DFT results

1. GaAl2P3(10-10) [P31m], 17.3 Å thick film: HSEsol calculated smallest direct gap 2.393 eV
2. Mg2SSe(110) [I-42d], 12.3 Å thick film: rSCAN calculated smallest direct gap 3.507 eV
3. LaAuO3 [P21/m]: HSEsol calculated smallest direct gap 3.500 eV
4. Cs2SnZn2Te4(010) [C2/m], 6.7 Å thick film: N12-SX calculated smallest direct gap 1.776 eV
5. BaS3(100) [Aea2], 13.7 Å thick film: HISS calculated smallest direct gap 2.700 eV [expt.: BaS3 (P-421m): optical gap 2.6 eV (give or take 0.1, at room temperature, from a Tauc plot of transmittance, on a polycrystalline film)]
6. CuCd2InS4 [I-42m], (100) surface, 8.5 Å film: DFT-HSE06 calculated smallest direct gap 2.168 eV
7. SrBiO3(11-20) [R-3], 12.2 Å thick film: r2SCAN+D3(BJ)-ATM calculated smallest direct gap 1.689 eV
8. Nb2Mo2S3Se5 [Cm]: HISS (remark: doubtful) calculated smallest direct gap 0.582 eV
9. Hf2S3Se [Pm], sheet, N = 2 layers: GW (G0W0 from r2SCAN) calculated smallest direct gap 2.181 eV
10. ScAlN2, (001) film, ~8 Å thick ({100} of the parent cubic lattice): DFT-HSE06 calculated smallest direct gap 1.913 eV
11. CdSiPAs(010) [Cc], 8.1 Å thick film: DFT-HSE06 calculated smallest direct gap 1.482 eV
12. CsLiMgS2(100) [I-4m2], 4.2 Å thick film: DFT-r2SCAN calculated smallest direct gap 3.459 eV